First-principles data

| crystal | symmetry | case | theory | volume [Å³ per atom] | lab value |
|---|---|---|---|---|---|
| cubic IrSbTe | P2₁3, No. 198 | - | DFT (r2SCAN) | 22.3 | - |
| trigonal MoCl₆ | P-31m, No. 162 | pressurized to 1 GPa | rVV10 | 23.4 | - |
| tetragonal Na₂N₃Br | P4/mbm, No. 127 | - | optB88-vdW | 17.0 | - |
| tetragonal Hg₃ZnS₄ | I-42m, No. 121 | - | DFT (r2SCAN) | 24.2 | - |
| tetragonal Al₂VZr | P4/mmm, No. 123 | - | r2SCAN+SOC | 16.6 | - |
| D019 Ir₃W | - | - | mBEEF | 13.9 | volume = 14.35 Å³/atom (diffraction) |
| trigonal VWS₃Se | P3m1, No. 156 | - | SCAN+rVV10 | 18.4 | - |
| trigonal AlB₂N₂P | P3m1, No. 156 | - | r2SCAN+D3(BJ)-ATM | 10.4 | - |
| tetragonal Ir₂Ru₄NbTa | I4/mmm, No. 139 | - | DFT (PBEsol) | 14.4 | - |
| rhombohedral MoHgF₆ | R-3m, No. 166 | - | HISS | 29.4 | - |
| C49 ZrSi₂ | - | - | DFT (LDA) | 16.0 | volume = 16.79 Å³/atom (diffraction) |
| cubic Ag₃Pt | Pm-3m, No. 221 | -1% [001] uniaxial strain | DFT (r2SCAN) | 16.6 | - |